cubic ZrPtGe (F-43m) | PET-MAD-S 1.6+D3(BJ) (machine-learned potential) | atomic volume 19.3 Å3/atom [observed: ZrPtGe (Pnma): volume 16.91 Å³/atom (295 K, diffraction)]
GaP | PET-MAD-S 1.6 (machine-learned potential) | atomic volume 20.2 Å3/atom [observed: volume 20.24 Å³/atom (diffraction)]
In2Al2N3As (Cm) | PET-OMAD-S (machine-learned potential) | atomic volume 15.3 Å3/atom
MgZnO2 (R-3m), -2% biaxial strain in the (0001) plane | rigid-ion Morse (force field) | atomic volume 9.0 Å3/atom
chalcopyrite ZnGeP2 (I-42d) | r²SCAN | atomic volume 19.9 Å3/atom [observed: volume 20.05 Å³/atom (diffraction)]
hexagonal Sc2Nb2Al3 (P6/mmm) | GGA-PBEsol | atomic volume 17.8 Å3/atom
orthorhombic K2Se3 (Cmc21), -1% biaxial strain in the (010) plane | DFT-LDA | atomic volume 27.0 Å3/atom [observed: unstrained K2Se3 (Cmc21): volume 30.89 Å³/atom (diffraction)]
K2TaNbS6 (P4/mmm) | SevenNet-0 (machine-learned potential) | atomic volume 22.8 Å3/atom
Ti2VMoN4 (Cm), +3.6% biaxial strain in the (010) plane | GGA-PBE | atomic volume 10.1 Å3/atom
monoclinic ordered GaP0.4As0.6 (Cm), +3% uniaxial strain along [100] | PET-MAD-S 1.6+D3(BJ) (machine-learned potential) | atomic volume 21.8 Å3/atom
rhombohedral ordered In0.5Al0.5Sb (R3m) | DFT-LDA | atomic volume 31.0 Å3/atom
monoclinic MgSc6HfO12 (C2), -1% biaxial strain in the (001) plane | GGA-PBE | atomic volume 14.1 Å3/atom
cubic Fe (Im-3m), started as Fmmm | SevenNet-l3i5 (machine-learned potential) | atomic volume 11.5 Å3/atom [observed: volume 11.78 Å³/atom (diffraction)]
Al2SeS (Pmn21), +1.6% uniaxial strain along [100] | GGA-PBEsol | atomic volume 24.4 Å3/atom
Ti6AlSiC4 (P-6m2) | GGA-PBEsol | atomic volume 12.1 Å3/atom
tetragonal PbTi2GeO6 (P4mm) | WC | atomic volume 12.9 Å3/atom